Simulation summary

Q: What does vdW-DF3-opt2 give for Ca4Pt (Pm-3m) (remark: without LO-TO splitting)?
A: The top optical phonon is 224 cm⁻¹.

Q: What does HSE06 give for AlSb (remark: without LO-TO splitting)?
A: The top optical phonon is 319 cm⁻¹.
In the lab, AlSb (F-43m) shows a highest zone-centre phonon of 319 cm⁻¹ (infrared reststrahlen reflectivity).

Q: What does MACE-MPA-0 (machine-learned potential) give for In2GeTe4 (C2/m) (remark: without LO-TO splitting)?
A: The top optical phonon is 137 cm⁻¹.

Task: estimate the MACE-MPA-0 (machine-learned potential) result for orthorhombic Ta₂Ti₂Ir₃Rh (Fmmm, #69) (remark: without LO-TO splitting).
Answer: top optical phonon 211 cm⁻¹

Task: estimate the SevenNet-l3i5 (machine-learned potential) result for tetragonal RbKCaH₄ (I4mm, #107) (remark: without LO-TO splitting).
Answer: top optical phonon 1017 cm⁻¹

Q: What does HSE12+SOC give for cubic PdSi₂ (Fm3̄m, #225) (remark: without LO-TO splitting)?
A: The top optical phonon is 280 cm⁻¹.

Q: What does MEAM (force field) give for α-Ti (under uniaxial strain of +0.5% in the [112̄0] direction) (remark: without LO-TO splitting)?
A: The top optical phonon is 257 cm⁻¹.

Q: What does HSE06 give for cubic ZnPtAs (F4̄3m, #216) (in the MgPtAs lattice) (remark: without LO-TO splitting)?
A: The top optical phonon is 144 cm⁻¹.

Q: What does MACE-MPA-0 (machine-learned potential) give for Si5C (P3m1) (at 4 GPa) (remark: without LO-TO splitting)?
A: The top optical phonon is 665 cm⁻¹.

Q: What does PBEsol give for rhombohedral CdLa₂VO₆ (R3̄, #148) (remark: without LO-TO splitting)?
A: The top optical phonon is 673 cm⁻¹.

Task: estimate the PBEsol result for Cu2MnSnOSe3 (Cm) (remark: without LO-TO splitting).
Answer: top optical phonon 438 cm⁻¹

Q: What does PBEsol give for Si3Ge2Sn (I-4m2) (remark: without LO-TO splitting)?
A: The top optical phonon is 450 cm⁻¹.